First-principles data

* orthorhombic PbPdS2 (Imma): PW91 mean atomic volume 23.0 Å³ per atom
* tetragonal NaLaHfSnO6 (I-4), -1.6% uniaxial strain along [110]: r2SCAN theoretical minimum vertical band gap 4.873 eV
* In2GaAlP4 (P-4m2), -0.5% biaxial strain in the (001) plane: LDA hole eff. mass (directional harmonic avg.) 0.197 mₑ
* Ca2InCoO5 (Cc): PBE+U ΔEf -2.36 eV atom⁻¹
* orthorhombic ordered TlGaSe0.5Te1.5 (Cmcm): PET-OMat-S (machine-learned potential) mean atomic volume 31.4 Å³ per atom
* hexagonal ordered W0.5Mo0.5S2 (P-6m2), +2.4% uniaxial strain along [11-20], other dimensions held: GFN1-xTB (tight binding) theoretical minimum vertical band gap 0.985 eV; vs measured: unstrained W0.5Mo0.5S2 (alloy, 2H, P63/mmc): smallest direct gap 1.94 eV (80 K, reflectance spectroscopy)
* wurtzite AlN (P63mc), +3.6% shear strain between [0001] and [11-20]: HSE06@PBE theoretical minimum vertical band gap 5.562 eV; vs measured: unstrained AlN (adamantine, P63mc): band gap 6.2 eV (300 K)
* fluorite-type SiO2 (Fm-3m): LDA (remark: doubtful: it includes the strain energy of another functional's geometry) total energy with respect to the C2/c structure 946.6 meV atom⁻¹
* NaTaO3 (R3c): MACE-MPA-0 (machine-learned potential) ΔEf -2.81 eV atom⁻¹; vs measured: NaTaO3 (orthorhombic perovskite, Pnma): formation enthalpy -1378 kJ/mol (powder, 298 K, oxide melt solution calorimetry with thermochemical cycle)
* KScO2 (I41/amd): MACE-MPA-0+D3(BJ) (machine-learned potential) mean atomic volume 13.9 Å³ per atom
* monoclinic Ru2PdNiSi4 (Pm): SevenNet-0 (machine-learned potential) Hill-averaged shear modulus GH 53.22 GPa, Hill Young's modulus EH 145.3 GPa
* orthorhombic BaTiO3 (Amm2), +0.75% uniaxial strain along [001]: PBEsol (remark: without LO-TO splitting) highest-frequency Γ mode without LO–TO splitting 529 cm⁻¹; vs measured: unstrained BaTiO3 (Amm2): highest zone-centre phonon 532 cm⁻¹ (Raman scattering)
* orthorhombic ordered InP0.4Sb0.6 (Imm2), -1% uniaxial strain along [010]: LDA mean atomic volume 29.9 Å³ per atom
* monoclinic Zr2As3PS12 (Pm), +2.25% shear strain between [001] and [010]: PBEsol CBM effective mass 0.83 mₑ
* rhombohedral Pb2CGe (R3m): PBE (remark: without LO-TO splitting) highest-frequency Γ mode without LO–TO splitting 425 cm⁻¹
* trigonal Co4Ag3Al7 (P3m1), on the lattice of Co4Cu3Al7: PBE density of electronic states g(E) within roughly 0.4 eV on either side of the Fermi level 0.589 states/eV per atom, largest atomic spin magnetic moment 0.918 μ_B
* fcc Al: LDA mean atomic volume 15.7 Å³ per atom; vs measured: volume 16.60 Å³/atom (diffraction)
* monoclinic Si2CGe (Cm), -2.4% biaxial strain in the (010) plane: PBE first-shell C bond distance (max.) 2.016 Å, out-of-plane strain normal to (010) 1.702 %
* alpha-PbO (P4/nmm): LDA mean atomic volume 19.2 Å³ per atom; vs measured: volume 19.67 Å³/atom (182 K, diffraction)
* monoclinic TiSiO4 (C2), -1% biaxial strain in the (001) plane: PBEsol cell length a 5.537 Å, unit cell dimension b 9.589 Å, c lattice constant 9.069 Å, crystallographic density Dx 1.931 g cm⁻³, mean distance to the closest neighbouring atom 1.664 Å, shortest bond length from O to its first coordination sphere 1.613 Å
* monoclinic ordered Zr0.25Ti0.75O2 (P2), -0.8% uniaxial strain along [001]: PBEsol mean atomic volume 10.6 Å³ per atom
* Ruddlesden-Popper Sr2ZrO4 (I4/mmm): rVV10 theoretical minimum vertical band gap 3.385 eV
* rhombohedral GeGa2Te4 (R-3m), +0.8% biaxial strain in the (0001) plane: rev-vdW-DF2 (remark: doubtful) strain energy 0.834 meV atom⁻¹
* Ga2O3 (Cc): PBE mean atomic volume 14.0 Å³ per atom; vs measured: Ga2O3 (C2/m): volume 10.44 Å³/atom (273 K, diffraction)